Calculated properties

formula & space group & system & theory & remark & result & expt. \\
\hline
CuAl2 & I4/mmm & - & PBEsol & - & density of states within about 0.2 eV of the Fermi level 0.343 states/eV per atom; mean Fermi velocity 11.50 10⁵ m/s; shear modulus (Hill average) 18.75 GPa; Young's modulus (Hill average) 53.07 GPa; Poisson's ratio (Hill average) 0.415 & CuAl2 (I4/mcm): shear modulus 41.4 GPa (4.2 K, ultrasonic pulse-echo), Poisson's ratio 0.34 (4.2 K, ultrasonic pulse-echo); CuAl2 (body-centred tetragonal, I4/mcm): Young's modulus 105 GPa \\
tetragonal ordered SrZn$_{1.5}$Cd$_{2.5}$ & P$\bar{4}$m2 & with the lattice vectors of Sr$_{2}$Zn$_{3}$Al$_{5}$ & PBEsol & doubtful & density of states within about 0.2 eV of the Fermi level 0.486 states/eV per atom & - \\
Zr3ReAl3Si2 & P-62m & +3% uniaxial strain along [0001] & HSE06 & - & density of states within about 0.2 eV of the Fermi level 0.431 states/eV per atom; energy relative to the unstrained cell 9.441 meV/atom; uniaxial stress, positive in tension 6.130 GPa & - \\
orthorhombic ordered Mg$_{3}$PdAl$_{0.5}$Ga$_{0.5}$ & Pmm2 & - & PBEsol & - & density of states within about 0.2 eV of the Fermi level 0.363 states/eV per atom & - \\
tetragonal USiS & P4/nmm & under biaxial strain of +2.4% in the (001) plane, other dimensions fixed & LDA & - & density of states within about 0.2 eV of the Fermi level 1.756 states/eV per atom; spin polarisation near the Fermi level 64.68 %; largest spin moment on one atom 1.383 μB; energy relative to the unstrained cell 22.89 meV/atom; mean in-plane stress, positive in tension 7.939 GPa & - \\
cubic Sr$_{2}$FeWO$_{6}$ & Fm$\bar{3}$m & - & PBEsol & - & density of states within about 0.2 eV of the Fermi level 0.191 states/eV per atom; spin polarisation near the Fermi level -100 %; largest spin moment on one atom 3.623 μB & Sr2FeWO6 (P21/c): ordered moment 3.86 μB (for Fe, 10 K, neutron powder diffraction) \\
orthorhombic Fe$_{5}$PtPdNi & Amm2 & under biaxial strain of +1% in the (001) plane, other dimensions fixed & r²SCAN & - & density of states within about 0.2 eV of the Fermi level 0.676 states/eV per atom; spin polarisation near the Fermi level -60.90 %; largest spin moment on one atom 3.023 μB & - \\
tetragonal MgCu$_{2}$WN$_{4}$ & I$\bar{4}$2m & - & BLYP & - & density of states within about 0.2 eV of the Fermi level 0.671 states/eV per atom & - \\
cubic CoV & Pm$\bar{3}$m & uniaxial [110] strain of +1%, laterally clamped & LDA & - & density of states within about 0.2 eV of the Fermi level 1.514 states/eV per atom; mean Fermi velocity 2.318 10⁵ m/s; spin polarisation near the Fermi level 28.87 %; largest spin moment on one atom 0.997 μB; magnetocrystalline anisotropy (positive for an easy axis) 0.000 meV/atom; magnetocrystalline anisotropy per volume (positive for an easy axis) 0.002 MJ/m³ & - \\
tetragonal MnCu$_{5}$Sb & P4/mmm & - & OFR2 & - & density of states within about 0.2 eV of the Fermi level 0.422 states/eV per atom; spin polarisation near the Fermi level -18.22 %; largest spin moment on one atom 3.736 μB & - \\
orthorhombic TaTe$_{2}$ & Fmm2 & - & MS1 & - & density of states within about 0.2 eV of the Fermi level 0.855 states/eV per atom; mean Fermi velocity 2.845 10⁵ m/s & - \\
tetragonal Ni$_{2}$PdAl & P4/mmm & - & PBEsol & - & density of states within about 0.2 eV of the Fermi level 0.900 states/eV per atom; mean Fermi velocity 2.639 10⁵ m/s; spin polarisation near the Fermi level -36.86 %; largest spin moment on one atom 0.293 μB & - \\
rhombohedral ordered CoGa$_{0.75}$Al$_{0.25}$ & R$\bar{3}$m & - & r²SCAN & - & density of states within about 0.2 eV of the Fermi level 0.570 states/eV per atom; shear modulus (Hill average) 102.1 GPa; Young's modulus (Hill average) 262.1 GPa; elastic constant C11 361.1 GPa; elastic constant C12 134.1 GPa; elastic constant C13 111.4 GPa & - \\
orthorhombic Nb$_{3}$B$_{4}$ & Immm & (010) biaxial strain, ε = +2.4% & PBEsol & - & density of states within about 0.2 eV of the Fermi level 0.293 states/eV per atom; energy relative to the unstrained cell 20.77 meV/atom; mean in-plane stress, positive in tension 13.29 GPa & - \\
trigonal GeWS$_{2}$Se$_{2}$ & P$\bar{3}$m1 & - & TM & - & density of states within about 0.2 eV of the Fermi level 0.214 states/eV per atom & - \\
tetragonal CoRuCuAl$_{2}$ & P4mm & shear strain of +5.4% between the [001] and [100] directions & PBEsol & - & density of states within about 0.2 eV of the Fermi level 0.701 states/eV per atom; energy relative to the unstrained cell 14.86 meV/atom; shear stress 7.194 GPa & - \\